With DFT-PBE, we obtain for CsVO3 (Pbcm) a volume of 23 Å^3/atom. Experiment gives it a volume of 19.11 Å³/atom (diffraction). Calculations on CaCdB$_{2}$O$_{5}$ (Pc, monoclinic) (gap: HSE06, wavelength: 589, thickness: 500) with r2SCAN with independent particles and HSE06's gap, where absorption reaches 1 per μm yield a photon energy at which the absorption coefficient reaches 1 μm⁻¹ of 5.34 eV.